1. LiNa2RhSn4 (P4/mmm): a learned potential, on a structure that the potential relaxed and DFT didn't volume by a learned potential, on a structure that it relaxed and DFT didn't 21.23 Å³ per atom, formation energy by a learned potential, on a structure that it relaxed and DFT didn't -0.326 eV per atom, energy above rivals by a learned potential, on a structure that it relaxed and DFT didn't 46 meV per atom
2. Dy2OS2 (P21/c): r2SCAN meta-GGA volume 19 Å³/atom; vs measured: volume = 19.29 Å³/atom (diffraction)
3. LiGaS2 (I-42d): DD-r2SCANH with spin-orbit coupling excess of the least direct gap over the band gap by DD-r2SCANH 0.00 eV
4. HgNa2Pb (F-43m): DFT-LDA volume 23 Å³/atom